compound & space group & case & measured & functional & remark & result \\
\hline
Nb2C & P-3m1 & - & - & GGA-PBEsol & - & volume per atom 13.8 Å³/atom \\
Al1 Fe1 Mn1 & P4/nmm, no. 129 & - & - & GGA-PBEsol & - & total magnetic moment per atom 0.59 Bohr magnetons per atom \\
Mg1 Pb2 Se4 Sn1 & P-1, no. 2 & point defect Cl_{Se} (next to 1 Mg, 3 Pb and 2 Sn), 1 of 16 replaced & - & GGA-PBEsol & - & ΔE_sub -0.10 eV \\
Ag2 Mn1 S4 Sn1 & I-42m, no. 121 & point defect Al_{Sn}, 1 of 4 replaced & - & r2SCAN meta-GGA & - & electronic density of states near the Fermi level (within about 0.4 eV) 0.236 states/eV per atom; degree of spin polarisation around EF 70.79 %; total spin magnetic moment of the cell 19 μB; max. atomic spin moment ms 4.309 μB \\
Al7P6As & R3m & neutral Al vacancy (site 7 of 7), 56-atom cell, from the pure elements & - & PBEsol+D3(BJ) & doubtful: it includes the strain energy of another functional's geometry & formation energy 5.02 eV \\
Sc4Rh5In & P4/mmm & - & - & HISS & - & theoretical electronic band gap 0.00 eV \\
tetradymite-type Bi₂Se₂Te & - & - & Bi2Se2Te (alloy, R-3m): band gap = 0.25 eV (ARPES at 10-80 K) & HSEsol & - & theoretical largest gap near EF 1.235 eV; theoretical gap between the highest occupied and lowest unoccupied levels 1.235 eV \\
H1 Li1 Nd2 O3 (010) & Immm, no. 71 & t_film = 3.6 Å & - & GGA-PBEsol & - & IP 2.79 eV \\